Simulation summary

| Crystal | Symmetry | Case | measured | Functional | Remark | Result |
|---|---|---|---|---|---|---|
| Mg-Zr-Rh-In compound Mg$_2$ZrRh$_4$In | P4/mmm | - | - | PET-OMat-S (machine-learned potential) | - | c$_{44}$ 72.72 GPa; Poisson's ratio ν$_H$ in the Hill approximation 0.300; longitudinal acoustic velocity (polycrystalline average) 5.146 km/s; transverse elastic wave velocity in the polycrystal 2.751 km/s; Debye temperature derived from elastic moduli 361.4 K |
| NaSrInF6 | P312 | on the lattice of NaSrGaF6 | - | DD-r2SCANH | - | theoretical direct band gap 11.82 eV |
| Rb-Sr-Bi compound RbSrBi | P4/nmm | - | - | PBEsol | - | theoretical direct band gap 0.678 eV |
| Cd4MgTe5 | Imm2 | - | - | r2SCAN | - | directionally averaged hole effective mass (harmonic mean) 0.302 mₑ |
| tantala (Ta$_2$O$_5$) | Pmmn | - | Ta2O5 (Pmmm): volume 12.73 Å³/atom (diffraction) | PET-OMAD-S (machine-learned potential) | doubtful | volume 14 Å³/atom |
| V3Cu | Cmmm | at 20 GPa | - | HSE06 | - | mean density of states in a window of roughly ±0.2 eV centred on E$_F$ 0.588 states/eV per atom; average Fermi velocity 4.691 10⁵ m/s |
| Ba2SrP2O6 | C2/m | - | - | PBEsol | without LO-TO splitting | top zone-centre optical mode 896 1/cm |
| ZnHg3Te4 | Amm2 | - | - | PBEsol | - | volume 35 Å³/atom |
| Mn-Ni-Ga compound MnNiGa | I4mm | - | MnNiGa (hexagonal, low-pressure, P63/mmc): bulk modulus 93.7 GPa (300 K, synchrotron powder XRD in diamond anvil cell) | PBEsol | - | bulk elastic modulus 156 GPa |
| Ru$_2$LaSi$_2$N | I4/mmm | - | - | r2SCAN+SOC | - | volume 16 Å³/atom |
| Rb$_2$KNbO$_4$ (rubidium potassium niobium oxide) | I$\bar{4}$2m | - | - | PBEsol | - | ΔE$_f$ -2.2 eV atom⁻¹ |
| Cs$_4$OI$_2$ | I4/mmm | - | - | PBEsol | - | c$_{44}$ 1.74 GPa; Poisson's ratio ν$_H$ in the Hill approximation 0.331; longitudinal acoustic velocity (polycrystalline average) 2.007 km/s; transverse elastic wave velocity in the polycrystal 1.009 km/s; Debye temperature derived from elastic moduli 94.36 K |
| Ba$_2$ZrTiN$_4$ (barium zirconium titanium nitride) | P4mm | - | - | PBEsol | - | conduction-band effective mass 0.25 mₑ |
| Ba-Ir-Cu compound Ba$_2$IrCu | R3m | +0.75% biaxial strain in the (0001) plane | - | PET-OMAD-S (machine-learned potential) | - | lowest Γ-point phonon frequency excluding acoustic modes (imaginary reported as negative) 52.80 1/cm |
| Ca-Cu-Ag compound Ca$_{10}$CuAg | I4/mmm | +1.2% biaxial strain in the (110) plane | - | r2SCAN | - | strain perpendicular to the (110) plane -0.592 % |
| Ta-Au compound TaAu | Cmme | at 5 GPa | - | HSE06 | - | mean density of states in a window of roughly ±0.2 eV centred on E$_F$ 0.568 states/eV per atom; average Fermi velocity 5.617 10⁵ m/s |
| Hf$_2$WN (hafnium tungsten nitride) | Immm | - | - | LDA | - | ΔE$_f$ -0.9 eV atom⁻¹ |
| MgSrBaB$_2$S$_6$ | Cm | - | - | HSE06 | - | theoretical band gap E$_g$ 2.6 eV |
| SnSiO$_4$ | I$\bar{4}$ | at 2.5 GPa | - | r2SCAN+D3(BJ) | - | theoretical band gap E$_g$ 3.9 eV |
| ScMn2Si2 | I4/mmm | on the lattice of DyMn2Si2 | - | WC | - | mean density of states in a window of roughly ±0.2 eV centred on E$_F$ 0.591 states/eV per atom; spin polarisation of the electronic states near the Fermi level -14.66 %; maximum spin magnetic moment on a single atom 1.827 μB |
| Ti$_4$S$_5$O | C2 | - | - | r2SCAN | - | transverse elastic wave velocity in the polycrystal 3.886 km/s; Debye temperature derived from elastic moduli 503.2 K |
| GaSb3STe5 | R3m | at 1 GPa | - | TASK | - | mean density of states in a window of roughly ±0.2 eV centred on E$_F$ 0.065 states/eV per atom |
| wurtzite zinc telluride | - | +1.5% uniaxial strain along [11-20], other dimensions held | - | Stillinger-Weber (force field) | - | E$_{strained}$ − E$_{unstrained}$ 1.602 meV/atom; uniaxial normal stress (compression negative) 1.226 GPa |
| ZrRu$_2$Si (zirconium ruthenium silicide) | Fm$\bar{3}$m | -2% uniaxial strain along [001] | - | HSE06 | - | theoretical direct band gap 0.772 eV |
| SrTaF$_7$ (strontium tantalum fluoride) | P2$_1$/m | - | - | PBEsol | - | orientationally averaged electronic relative permittivity ε$_r$,∞ 2.514; directionally averaged long-wavelength refractive index 1.585 |
| Hf-V-Ru compound HfV$_3$Ru$_4$ | P4/mmm | - | - | PBEsol | without LO-TO splitting | top zone-centre optical mode 260 1/cm |
| PoAlGaSe4 | I-4 | - | - | PBEsol | - | bulk elastic modulus 22 GPa |
| ZnInGaTe4 | I-4 | - | - | PBEsol | - | mass density 5.808 g/cc; average nearest-neighbor distance 2.667 Å; lattice constant a 5.980 Å; c-axis length 12.16 Å; average distance from In to its 4 nearest neighbors 2.805 Å; average distance from Ga to its 4 nearest neighbors 2.641 Å |
| Rh3Cu2In | P4/mmm | on the lattice of Rh3Zn2In | - | r2SCAN | - | theoretical band gap E$_g$ 0.0 eV |
| zinc-blende GaSb | F-43m | +1.6% biaxial strain in the (111) plane | - | PET-OMat-S (machine-learned potential) | - | E$_{strained}$ − E$_{unstrained}$ 4.849 meV/atom; direction-averaged in-plane stress σ$_{ip}$ (positive for tension) 1.531 GPa |
| Ge2Sn2S3Se | R3m | - | - | PBEsol | - | Voigt–Reuss–Hill shear modulus 23.43 GPa; Young's modulus (Voigt–Reuss–Hill average) 60.67 GPa; c$_{11}$ 104.7 GPa; c$_{12}$ 25.03 GPa; c$_{13}$ 34.51 GPa; c$_{33}$ 58.11 GPa |
| Mg$_5$ZnO$_6$ (magnesium zinc oxide) | P$\bar{3}$m1 | +2.25% biaxial strain in the (0001) plane, other dimensions held | - | HSE06 | - | theoretical direct band gap 5.059 eV |